{"compound": "alpha-GeTe", "space_group": "R3m", "system": "+3% uniaxial strain along [11-20]", "method": "GGA-PBEsol", "remark": "without LO-TO splitting", "ω_max(Γ) [cm-1]": 123, "experiment": "unstrained GeTe (rhombohedral, R3m): highest zone-centre phonon 140 cm⁻¹ (A1 mode, Raman)"}
{"compound": "3R-silver aluminate", "system": "under biaxial strain of -0.8% in the (0001) plane", "method": "GGA-PBEsol", "remark": "without LO-TO splitting", "ω_max(Γ) [cm-1]": 701, "experiment": "unstrained AgAlO2 (3-layer polytype, R-3m): highest zone-centre phonon 711 cm⁻¹ (powder, Raman)"}
{"compound": "Al1 As1 Ga5 N5", "space_group": "P3m1", "method": "PET-MAD-S 1.6 (machine-learned potential)", "remark": "without LO-TO splitting", "ω_max(Γ) [cm-1]": 776}
{"compound": "Pt7Ni", "space_group": "Fm-3m", "system": "+2% biaxial strain in the (001) plane, other dimensions held", "method": "MEAM (force field)", "remark": "without LO-TO splitting", "ω_max(Γ) [cm-1]": 181}
{"compound": "calcium metagermanate perovskite", "space_group": "Pnma", "system": "under biaxial strain of -0.75% in the (100) plane", "method": "r2SCAN+D3(BJ)", "remark": "without LO-TO splitting", "ω_max(Γ) [cm-1]": 818}
{"compound": "MoRuNi₂ intermetallic", "space_group": "I4/mmm", "method": "PET-OMat-S (machine-learned potential)", "remark": "without LO-TO splitting", "ω_max(Γ) [cm-1]": 226}
{"compound": "Pd₂NiIn₄ intermetallic", "space_group": "R-3m", "method": "r²SCAN", "remark": "without LO-TO splitting", "ω_max(Γ) [cm-1]": 203}
{"compound": "lithium oxide", "space_group": "P4₂/mnm", "system": "initial symmetry P42/mnm", "method": "GGA-PBEsol", "remark": "without LO-TO splitting", "ω_max(Γ) [cm-1]": 702, "experiment": "Li2O (antifluorite, Fm-3m): highest zone-centre phonon 520 cm⁻¹ (powder, Raman spectroscopy)"}
{"compound": "calcium silver phosphide CaAg₄P₂", "space_group": "Cmmm", "system": "under biaxial strain of +0.8% in the (001) plane", "method": "HSE", "remark": "without LO-TO splitting", "ω_max(Γ) [cm-1]": 407}
{"compound": "Al2 Ga2 S7 Sr2 Te1", "space_group": "Cm", "system": "uniaxially strained by +2.4% along [100]", "method": "r²SCAN", "remark": "without LO-TO splitting", "ω_max(Γ) [cm-1]": 464}
{"compound": "TiAuAl intermetallic", "space_group": "I4mm", "method": "PET-OMAD-S (machine-learned potential)", "remark": "without LO-TO splitting", "ω_max(Γ) [cm-1]": 306}
{"compound": "Hg5 Se2 Te4 Zn1", "space_group": "P3m1", "system": "in the unit cell of Cd₅ZnSe₂Te₄", "method": "GGA-PBEsol", "remark": "without LO-TO splitting", "ω_max(Γ) [cm-1]": 186}
{"compound": "cobalt iron oxide CoFeO₃", "space_group": "R3c", "system": "in the unit cell of TiFeO₃", "method": "GGA-PBEsol", "remark": "without LO-TO splitting", "ω_max(Γ) [cm-1]": 505}
{"compound": "indium arsenate", "space_group": "I4₁/a", "method": "PET-OMAD-S (machine-learned potential)", "remark": "without LO-TO splitting", "ω_max(Γ) [cm-1]": 771}
{"compound": "Sn3S2Se4", "space_group": "Cm", "system": "+1.5% biaxial strain in the (001) plane", "method": "PET-OMat-S+D3(BJ) (machine-learned potential)", "remark": "without LO-TO splitting", "ω_max(Γ) [cm-1]": 290}
{"compound": "VPd₂Au intermetallic", "space_group": "P4/mmm", "method": "rev-vdW-DF2", "remark": "without LO-TO splitting", "ω_max(Γ) [cm-1]": 273}
{"compound": "Mo2 S2 Se4 W1", "space_group": "Cm", "method": "GFN1-xTB (tight binding)", "remark": "without LO-TO splitting", "ω_max(Γ) [cm-1]": 379}
{"compound": "RuNO2F6", "space_group": "Cmmm", "system": "at 4.5 GPa", "method": "HSE06+D3(BJ)", "remark": "without LO-TO splitting", "ω_max(Γ) [cm-1]": 2539}
{"compound": "zirconium titanium germanide ZrTi₃Ge₂", "space_group": "I4mm", "method": "HSE", "remark": "without LO-TO splitting", "ω_max(Γ) [cm-1]": 342}
{"compound": "Os1 Se1 Te1", "space_group": "Pmn2₁", "method": "GGA-PBEsol", "remark": "without LO-TO splitting", "ω_max(Γ) [cm-1]": 266}
{"compound": "D022 MoNi₃", "method": "MACE-MPA-0 (machine-learned potential)", "remark": "without LO-TO splitting", "ω_max(Γ) [cm-1]": 237}
{"compound": "mercury zinc telluride HgZn₄Te₅", "space_group": "I-4m2", "system": "P = 8 GPa", "method": "GGA-PBEsol", "remark": "without LO-TO splitting", "ω_max(Γ) [cm-1]": 226}
{"compound": "zirconium tantalum carbide ZrTa₂C", "space_group": "Cmmm", "system": "under biaxial strain of +1% in the (001) plane", "method": "HISS", "remark": "without LO-TO splitting", "ω_max(Γ) [cm-1]": 770}
{"compound": "FrK2F3", "space_group": "P-3m1", "system": "-1.2% uniaxial strain along [0001]", "method": "HSE", "remark": "without LO-TO splitting", "ω_max(Γ) [cm-1]": 264}
{"compound": "full-Heusler VRu₂Si", "system": "P = 5 GPa", "method": "HSE", "remark": "not the ground state; without LO-TO splitting", "ω_max(Γ) [cm-1]": 309}
{"compound": "Hg3 S1 Te2", "space_group": "Imm2", "method": "PET-OMAD-S (machine-learned potential)", "remark": "without LO-TO splitting", "ω_max(Γ) [cm-1]": 245}
{"compound": "Cl1 N2 Sr2", "space_group": "C2/c", "method": "r²SCAN", "remark": "without LO-TO splitting", "ω_max(Γ) [cm-1]": 1265}
{"compound": "clausthalite (lead selenide)", "system": "under biaxial strain of +1.2% in the (110) plane", "method": "PET-OMAD-S (machine-learned potential)", "remark": "without LO-TO splitting", "ω_max(Γ) [cm-1]": 52, "experiment": "unstrained PbSe (Fm-3m): zone-centre TO phonon 44 cm⁻¹ (300 K)"}
{"compound": "Be2SSe", "space_group": "P-4m2", "system": "at 3 GPa", "method": "PET-OMat-S+D3(BJ) (machine-learned potential)", "remark": "without LO-TO splitting", "ω_max(Γ) [cm-1]": 661}
{"compound": "BaMn2P2", "space_group": "P-3m1", "method": "HSE", "remark": "doubtful: it relaxed to a cell whose proportions differ from the given one's by over 8%; without LO-TO splitting", "ω_max(Γ) [cm-1]": 279}
{"compound": "ZnHfN2", "space_group": "I41/amd", "method": "GGA-PBEsol", "remark": "without LO-TO splitting", "ω_max(Γ) [cm-1]": 574}
{"compound": "Sc₃Pd₂Zn intermetallic", "space_group": "P4/mmm", "method": "r²SCAN", "remark": "without LO-TO splitting", "ω_max(Γ) [cm-1]": 257}